PBE+D3(BJ) run on zinc-blende aluminum arsenide(110) (F-43m, #216), 10.1 Å film finished: calculated Eg = 0.74 eV [experiment: bulk AlAs (cubic, F-43m): band gap 2.16 eV (indirect)]
DFT-PBE run on orthorhombic AuCuSn8(010) (C222, #21), 5.9 Å film (remark: doubtful) finished: near-Fermi-level density of states (DOS, window half-width ≈ 0.2 eV) = 0.442 states/eV per atom
DFT-r2SCAN run on Heusler LiAg2Sn (Fm-3m, #225) finished: unit-cell parameter a = 6.623 Å [experiment: a = 6.592 Å (X-ray diffraction)]
HSE06+D4 run on rhombohedral AlGaNP (R3m, #160), neutral phosphorus monovacancy (V_P), 28-atom cell (remark: doubtful: the moment doesn't fit the electron count, so bands are partly filled on this k-mesh) finished: calculated max. energy gap near EF = 0.482 eV, calculated gap between the highest occupied and lowest unoccupied levels = 0.000 eV, total spin moment ms of the cell = 0.750 μB, largest on-site spin moment = 0.081 μB
MACE-MPA-0 (machine-learned potential) run on monoclinic La2Sc8AlInN12 (C2/m, #12) finished: cell volume per atom = 12.6 Å^3/atom
DFT (LDA) run on rhombohedral FePdSi4(11-20) (R-3m, #166), 3.8 Å film finished: magnetic moment = 0.09 μB/atom
PET-OMAD-S+D3(BJ) (machine-learned potential) run on trigonal ordered Ge0.5Si0.5C (P3m1, #156), arsenic atom occupying a carbon lattice site (As_C) (next to 3 Si), 1 in 18 finished: substitution energy E_sub = 1.24 eV
PET-OMat-S (machine-learned potential) run on rhombohedral ordered Ga0.5Al0.5N(11-20) (R-3m, #166), 7.3 Å film finished: surface formation energy = 2.31 J/m^2
PET-OMat-S (machine-learned potential) run on monoclinic palladium diphosphide (PdP2) (C2/c, #15), (001) facet, 5.0 Å film finished: surface formation energy = 1.25 J/m^2
MEAM (force field) run on CoPd (P-6m2), (11-20) surface, 7.9 Å film finished: surface formation energy = 2.05 J/m^2
DFT-PBEsol run on orthorhombic TiPtSi(001) (Pnma, #62), 11.0 Å film finished: nearest-neighbor distance averaged over all atoms = 2.464 Å, slab thickness between the outermost nuclei = 9.515 Å, shortest nearest-neighbor distance = 2.366 Å
r2SCAN+rVV10 run on tetragonal barium orthostannate (Ba2SnO4) (I4/mmm, #139), (001) facet, 20.2 Å film finished: ionization potential (IP) = 3.89 eV
DFT (LDA) run on orthorhombic iron ditelluride(010), 15.6 Å film (remark: doubtful: it includes the strain energy of another functional's geometry) finished: surface formation energy = 1.17 J/m^2
DFT-PBE run on trigonal ordered CdSe0.5Te0.5 (P3m1, #156) finished: cell volume per atom = 33.1 Å^3/atom
DFT-PBEsol run on MgZn2O3 (R3), neutral O vacancy (site 1 of 4), 24-atom cell, from the pure elements finished: ΔEf = 3.85 eV
DFT-r2SCAN run on TaWS4 (P-6m2), As substituting for S (next to 3 Ta), 1 in 16 (remark: doubtful: it includes the strain energy of another functional's geometry) finished: substitution energy E_sub = 2.45 eV